Calculated properties

r2SCAN meta-GGA predicts that a sulfur atom occupying a phosphorus lattice site (S_P) in RhP3 in Im-3 (1 in 24) has a lattice constant a of 8.033 Å, an average bond length at the dopant site (4 nearest neighbors) of 2.367 Å and a relative variation of the volume per atom of 0.227 %.

r2SCAN meta-GGA gives SrCa2Ir in Cmcm a lattice constant a of 4.262 Å, a b lattice parameter of 12.54 Å, a lattice parameter c of 9.324 Å, a mass per unit volume of 4.797 g/cc, a mean nearest-neighbor separation of 2.980 Å and a shortest interatomic distance d_min of 2.945 Å.

r2SCAN meta-GGA gives Sr2TiRuO6 in Fm-3m a lattice constant a of 7.831 Å.

r2SCAN meta-GGA gives an yttrium atom occupying a silver lattice site (Y_Ag) in chalcopyrite AgGaS2 (1 in 16) a lattice constant a of 5.784 Å, a lattice parameter c of 10.46 Å, an average bond length at the dopant site (4 nearest neighbors) of 2.650 Å and a relative variation of the volume per atom of 1.644 %.

r2SCAN meta-GGA gives In5GaAs3Sb3 in P3m1 a lattice constant a of 4.432 Å and a lattice parameter c of 21.77 Å.

r2SCAN meta-GGA gives an antimony atom occupying a tellurium lattice site (Sb_Te) in Ba2GeTe2F2 in P-4m2 (1 in 8) a lattice constant a of 4.493 Å, a lattice parameter c of 10.08 Å, an average bond length at the dopant site (2 nearest neighbors) of 2.720 Å and a relative variation of the volume per atom of -1.003 %.

r2SCAN meta-GGA gives a zirconium atom occupying a tungsten lattice site (Zr_W) in β-WP2 (1 in 12) a lattice constant a of 3.219 Å, a b lattice parameter of 11.22 Å, a lattice parameter c of 5.001 Å, an average bond length at the dopant site (7 nearest neighbors) of 2.595 Å and a relative variation of the volume per atom of 1.770 %.

DFT (PBEsol) predicts that SnCd4SeTe4 in Fmmm has a lattice constant a of 5.965 Å, a b lattice parameter of 5.980 Å, a lattice parameter c of 30.03 Å, a mass per unit volume of 7.178 g/cc, a mean nearest-neighbor separation of 2.957 Å and an average bond length from Sn to its 6 closest atoms of 3.002 Å.

HSE06 hybrid DFT gives Sb substituting for Si in BaZn2Si2O7 in Cmcm (1 in 4) a lattice constant a of 12.82 Å, a b lattice parameter of 8.309 Å, a lattice parameter c of 6.646 Å, an average bond length at the dopant site (4 nearest neighbors) of 1.967 Å and a relative variation of the volume per atom of 4.248 %.

r2SCAN meta-GGA predicts that a gold atom occupying a lithium lattice site (Au_Li) (next to 4 Li and 4 Ni) in Li2NiIn in F-43m (1 in 16) has a lattice constant a of 6.158 Å, an average bond length at the dopant site (8 nearest neighbors) of 2.648 Å and a relative variation of the volume per atom of 0.034 %.

r2SCAN meta-GGA gives HfPtNi4 in F-43m a lattice constant a of 6.699 Å.

DFT (PBEsol) predicts that Cs5F4Cl in C2/m has a lattice constant a of 14.33 Å, a b lattice parameter of 4.308 Å and a lattice parameter c of 10.80 Å.

r2SCAN+D3(BJ) gives Lu substituting for Sb in Sb2Se2Te in R-3m (1 in 14) a lattice constant a of 4.116 Å, an average bond length at the dopant site (6 nearest neighbors) of 2.919 Å and a relative variation of the volume per atom of 0.473 %.

r2SCAN meta-GGA predicts that Nb6FeSn in Pm-3 has a lattice constant a of 5.181 Å.

r2SCAN meta-GGA predicts that WSnS3Se in Imm2 has a lattice constant a of 6.958 Å, a b lattice parameter of 7.609 Å, a lattice parameter c of 10.60 Å, a mass per unit volume of 5.655 g/cc, a mean nearest-neighbor separation of 2.439 Å and a shortest interatomic distance d_min of 2.304 Å.

r2SCAN meta-GGA predicts that an antimony atom occupying a tellurium lattice site (Sb_Te) in Mg3HgTe4 in P-43m (1 in 16) has a lattice constant a of 6.494 Å, an average bond length at the dopant site (4 nearest neighbors) of 2.774 Å and a relative variation of the volume per atom of 0.118 %.

r2SCAN meta-GGA gives an iron atom occupying a cobalt lattice site (Fe_Co) in Sc2Ru3Co in R-3m (1 in 4) a lattice constant a of 5.153 Å, a lattice parameter c of 12.22 Å, an average bond length at the dopant site (6 nearest neighbors) of 2.521 Å and a relative variation of the volume per atom of 0.462 %.

r2SCAN meta-GGA gives IrCoRhAl4 in Amm2 a lattice constant a of 4.147 Å, a b lattice parameter of 5.695 Å, a lattice parameter c of 8.361 Å, a mass per unit volume of 7.770 g/cc, a mean nearest-neighbor separation of 2.510 Å and an average bond length from Co to its 12 closest atoms of 2.626 Å.

HSE06 hybrid DFT predicts that Ba4PbTe5 in I4/mmm has a lattice constant a of 4.914 Å, a lattice parameter c of 34.73 Å, a mass per unit volume of 5.523 g/cc, a mean nearest-neighbor separation of 3.410 Å and an average bond length from Ba to its 6 closest atoms of 3.485 Å.

DFT (PBEsol) predicts that delafossite AgInO2 in R-3m has a lattice constant a of 3.283 Å, a lattice parameter c of 18.82 Å, a mass per unit volume of 7.225 g/cc, a mean nearest-neighbor separation of 2.091 Å and an average bond length from O to its 4 closest atoms of 2.149 Å. When AgInO2 (R-3m) is measured, a = 3.277, c = 18.887 Å (3-layer polytype, powder XRD).

DFT (PBEsol) predicts that SrMnBi2 in C2 has a lattice constant a of 6.390 Å, a b lattice parameter of 6.390 Å and a lattice parameter c of 11.57 Å.

r2SCAN meta-GGA predicts that a sodium atom occupying a calcium lattice site (Na_Ca) in CaRh2Ge2 in I4/mmm (1 in 5) has a lattice constant a of 4.137 Å, a lattice parameter c of 10.41 Å, an average bond length at the dopant site (16 nearest neighbors) of 3.268 Å and a relative variation of the volume per atom of -0.186 %.

r2SCAN meta-GGA gives an iodine atom occupying a tellurium lattice site (I_Te) (site 9 of 9) in Zn10STe9 in Cm (11.1% I) a lattice constant a of 35.03 Å, a b lattice parameter of 4.404 Å, a lattice parameter c of 7.376 Å, an average bond length at the dopant site (4 nearest neighbors) of 2.876 Å and a relative variation of the volume per atom of 2.689 %.

r2SCAN meta-GGA gives AgInSn in P2/m a lattice constant a of 6.837 Å, a b lattice parameter of 3.066 Å, a lattice parameter c of 6.920 Å, a mass per unit volume of 8.154 g/cc, a mean nearest-neighbor separation of 2.994 Å and a lattice parameter β (conventional cell) of 106.6 deg.

r2SCAN meta-GGA gives MgAl2Se4 in P-42m a lattice constant a of 5.464 Å and a lattice parameter c of 5.933 Å.

r2SCAN meta-GGA gives a titanium atom occupying a zirconium lattice site (Ti_Zr) in Y3ZrO in R-3m (1 in 7) a lattice constant a of 6.874 Å, a lattice parameter c of 8.429 Å, an average bond length at the dopant site (12 nearest neighbors) of 3.433 Å and a relative variation of the volume per atom of 1.214 %.

r2SCAN meta-GGA predicts that Rh3Ti in Pmmn has a lattice constant a of 4.347 Å, a b lattice parameter of 5.479 Å, a lattice parameter c of 4.732 Å, a mass per unit volume of 10.51 g/cc, a mean nearest-neighbor separation of 2.672 Å and an average bond length from Ti to its 12 closest atoms of 2.713 Å. In the lab, Rh3Ti (Pm-3m) shows a density of 10.51 g/cm³.

r2SCAN meta-GGA predicts that Ti3Mo2Al2C3 in R3m has a lattice constant a of 3.037 Å and a lattice parameter c of 48.07 Å.

r2SCAN meta-GGA gives Sr substituting for Nb in InNbO4 in P2/c (1 in 4) a lattice constant a of 5.073 Å, a b lattice parameter of 5.878 Å, a lattice parameter c of 5.320 Å, an average bond length at the dopant site (6 nearest neighbors) of 2.468 Å and a relative variation of the volume per atom of 9.294 %.

HSE06 hybrid DFT gives BiInO3 in Pnma a lattice constant a of 6.036 Å, a b lattice parameter of 8.104 Å, a lattice parameter c of 5.588 Å, a mass per unit volume of 9.034 g/cc, a mean nearest-neighbor separation of 2.176 Å and a shortest interatomic distance d_min of 2.168 Å. In experiments on it, a = 5.955, b = 8.386, c = 5.602 Å (diffraction, on the paper's own axes).

r2SCAN meta-GGA gives a cobalt atom occupying an antimony lattice site (Co_Sb) in famatinite (Cu3SbS4) (1 in 4) a lattice constant a of 5.313 Å, a lattice parameter c of 10.65 Å, an average bond length at the dopant site (4 nearest neighbors) of 2.214 Å and a relative variation of the volume per atom of -2.985 %.

DFT (PBEsol) predicts that a silver atom occupying a nickel lattice site (Ag_Ni) (site 6 of 7) in Co6Ni7Cu in P3m1 (4.76% Ag) has a lattice constant a of 2.467 Å, a lattice parameter c of 28.19 Å, an average bond length at the dopant site (12 nearest neighbors) of 2.519 Å and a relative variation of the volume per atom of 1.493 %.